Computed values

rocksalt NiH; PBEsol (remark: without LO-TO splitting); highest optical phonon frequency at Γ 612 cm⁻¹
α-cristobalite SiO2 in P43212; PBEsol (remark: without LO-TO splitting); highest optical phonon frequency at Γ 1184 cm⁻¹ [experiment: highest zone-centre phonon = 1196 cm⁻¹ (powder, infrared spectroscopy)]
TiAu2 in I4/mmm, +1.6% biaxial strain in the (001) plane; PBE (remark: without LO-TO splitting); highest optical phonon frequency at Γ 192 cm⁻¹
Zn2SSe in P-4m2, -0.8% biaxial strain in the (001) plane; PBEsol (remark: without LO-TO splitting); highest optical phonon frequency at Γ 290 cm⁻¹